{"formula": "(110) KNaLi2Te2 surface", "sg": "Pmma, no. 51", "case": "9.3 Å thick film", "xc": "MS2", "calculated Eg (direct) [eV]": 2.527}
{"formula": "(11-20) ordered Ga0.5Al0.5N surface", "sg": "R3m, no. 160", "case": "9.4 Å thick film", "xc": "r²SCAN+rVV10", "remark": "doubtful: it includes the strain energy of another functional's geometry", "specific surface energy [J/m²]": 2.48}
{"formula": "(0001) alpha-Ga2O3 surface", "sg": "R-3c, no. 167", "case": "4.5 Å thick film", "xc": "GGA-PBEsol", "electron affinity (EA) [eV]": 3.79, "lab value": "Ga2O3 (C2/m): electron affinity 4 eV (approximate)"}
{"formula": "(110) gamma-TiAl surface", "case": "6.0 Å thick film", "xc": "EAM (force field)", "specific surface energy [J/m²]": 1.17}
{"formula": "ordered InP0.25As0.75", "sg": "Pmm2, no. 25", "case": "As-site S (site 2 of 2), 8.33% S-doped, under +3.6% (001) epitaxial strain", "xc": "GGA-PBE", "unit-cell edge length a [Å]": 4.492, "cell length b [Å]": 8.998, "lattice parameter c [Å]": 5.896, "average distance from the dopant site to its 4 nearest neighbors [Å]": 2.738, "per-atom volume change ΔV/V0 [%]": 0.284}
{"formula": "hübnerite (MnWO4)", "case": "(001)-oriented surface, 5.0 Å thick film", "xc": "GGA-PBEsol", "electron affinity (EA) [eV]": 4.18}
{"formula": "Ti3C2Si MAX phase", "case": "neutral Ti vacancy (6-fold site), 48-atom simulation cell, with respect to the elemental phases", "xc": "GGA-PBEsol", "formation energy [eV]": 7.82}
{"formula": "(11-20) SrAuBi surface", "sg": "P6_3/mmc, no. 194", "case": "9.8 Å thick film", "xc": "GGA-PBE", "average distance from each atom to its closest neighbor [Å]": 2.949, "geometric slab thickness excluding atomic radii [Å]": 8.054, "minimum atomic pair distance r_min [Å]": 2.762}
{"formula": "HfS2", "sg": "P6_3mc, no. 186", "case": "isolated sheet, 1 ML", "xc": "PBE+D3(BJ)", "ionization energy [eV]": 6.35}
{"formula": "MoW2N3", "sg": "R32, no. 155", "case": "neutral N vacancy, 24-atom simulation cell, with respect to the elemental phases", "xc": "SevenNet-l3i5 (machine-learned potential)", "formation energy [eV]": 1.35}
{"formula": "Cd3MgS2Se2", "sg": "Cmm2, no. 35", "case": "neutral Cd self-interstitial, 32-atom simulation cell, with respect to the elemental phases", "xc": "MS2", "remark": "doubtful: it includes the strain energy of another functional's geometry", "formation energy [eV]": 2.66}
{"formula": "NaGaSe2", "sg": "I4/mcm", "xc": "PET-MAD-S 1.6 (machine-learned potential)", "enthalpy of formation [eV per atom]": -1.01}
{"formula": "ordered Zr0.5Ti0.5O2", "sg": "C2/m, no. 12", "case": "Ti-site Nb, sublattice concentration 1/6", "xc": "HSE03", "calculated largest Eg near the Fermi energy [eV]": 4.059, "calculated energy gap between occupied and unoccupied states [eV]": 0.306, "net magnetic moment of the simulation cell (spin only) [Bohr magnetons]": 1, "largest local spin magnetic moment μ_spin [Bohr magnetons]": 0.427, "lab value": "undoped Zr0.5Ti0.5O2 (alloy, Pbcn): band gap 3.65 eV (diffuse reflectance at room temperature)"}
{"formula": "ordered W0.5Mo0.5Se2", "sg": "P-6m2, no. 187", "case": "Mo-site Sb, -1.6% (0001) epitaxial strain, dopant fraction 1/4", "xc": "PBE+D3(BJ)", "unit-cell edge length a [Å]": 3.227, "lattice parameter c [Å]": 13.05, "average distance from the dopant site to its 6 nearest neighbors [Å]": 2.721, "per-atom volume change ΔV/V0 [%]": 1.704}
{"formula": "(10-10) anti-NiAs-type NbN surface", "case": "12.9 Å thick film", "xc": "r²SCAN+rVV10", "electronic DOS in a window of about ±0.2 eV centered on the Fermi energy [states/eV per atom]": 0.371}
{"formula": "(010) HfZrTiN3 surface", "sg": "Imm2, no. 44", "case": "6.7 Å thick film", "xc": "GGA-PBEsol", "specific surface energy [J/m²]": 1.57}
{"formula": "MgCd2PAs", "sg": "P3m1", "case": "(11-20) surface, 4.2 Å film", "xc": "revPBE", "calculated bandgap energy [eV]": 1.02}
{"formula": "La4BiSb", "sg": "I4mm, no. 107", "case": "neutral Bi vacancy, 30-atom simulation cell, with respect to the elemental phases", "xc": "PET-OMat-S (machine-learned potential)", "formation energy [eV]": 3.65}
{"formula": "BN", "sg": "Fmm2", "case": "sheet, 1 layer", "xc": "PBE0@PBE", "calculated Eg (direct) [eV]": 6.856, "lab value": "BN (hexagonal (layered), P63/mmc): smallest direct gap 6.42 eV (film, 300 K, photocurrent excitation spectroscopy)"}
{"formula": "(0001) 4H-Ag surface", "sg": "P6_3/mmc, no. 194", "case": "7.1 Å thick film", "xc": "SCC-DFTB (tight binding)", "electronic DOS in a window of about ±0.2 eV centered on the Fermi energy [states/eV per atom]": 0.370}
{"formula": "PtS2", "sg": "P-3m1, no. 164", "case": "isolated sheet, 5-layer-thick film", "xc": "PBE+D3(BJ)", "cleavage energy Ecl [J/m²]": 0.62}
{"formula": "Zn3P2S8", "sg": "P-4n2, no. 118", "case": "Zn-site Li (site 2 of 2), sublattice concentration 1/6", "xc": "GGA-PBE", "substitution energy E_sub [eV]": 0.05}
{"formula": "Mg2CdZn3S3Se3", "sg": "P31m, no. 157", "xc": "r²SCAN+rVV10", "enthalpy of formation [eV per atom]": -1.06}
{"formula": "Ni7Pt", "sg": "Fm-3m, no. 225", "xc": "LDA (VWN)", "electronic DOS in a window of about ±0.4 eV centered on the Fermi energy [states/eV per atom]": 1.600, "spin polarization around the Fermi energy [%]": -59.51, "largest local spin magnetic moment μ_spin [Bohr magnetons]": 0.775}
{"formula": "KI", "sg": "Immm, no. 71", "case": "I-site Te, 25% Te-doped, under -2.25% (110) epitaxial strain", "xc": "GGA-PBEsol", "unit-cell edge length a [Å]": 4.849, "cell length b [Å]": 5.091, "lattice parameter c [Å]": 6.857, "average distance from the dopant site to its 6 nearest neighbors [Å]": 3.495, "per-atom volume change ΔV/V0 [%]": 0.709}
{"formula": "Mg5ZnS6", "sg": "Cmmm, no. 65", "case": "neutral Mg vacancy (site 3 of 3), 24-atom simulation cell, with respect to the elemental phases", "xc": "SevenNet-0 (machine-learned potential)", "formation energy [eV]": 4.46}
{"formula": "GaAl2As3", "sg": "P3m1, no. 156", "xc": "rSCAN", "calculated largest Eg near the Fermi energy [eV]": 1.603, "calculated energy gap between occupied and unoccupied states [eV]": 1.603}
{"formula": "open-framework Si (Si24)", "case": "(001)-oriented surface, slab thickness 6.4 Å, H-passivated", "xc": "HSE06@PBE", "calculated bandgap energy [eV]": 1.35, "lab value": "bulk Si (Si24, orthorhombic, Cmcm): band gap 1.3 eV (direct, approximate value)"}
{"formula": "Li4MgHg2Ge", "sg": "R3m", "xc": "r²SCAN+SOC", "electronic DOS in a window of about ±0.2 eV centered on the Fermi energy [states/eV per atom]": 0.228}
{"formula": "(100) anti-Ruddlesden–Popper Ca4As2O surface", "case": "11.2 Å thick film", "xc": "r²SCAN+rVV10", "ionization energy [eV]": 2.98}
{"formula": "(010) Au2S3 surface", "sg": "Fdd2, no. 43", "case": "7.2 Å thick film", "xc": "HSE06@PBE", "ionization energy [eV]": 5.73}
{"formula": "Ta2O5", "sg": "Pbam, no. 55", "xc": "HSE06@PBE", "calculated largest Eg near the Fermi energy [eV]": 4.760, "calculated energy gap between occupied and unoccupied states [eV]": 4.760, "lab value": "Ta2O5 (phase not stated): band gap 3.9 eV"}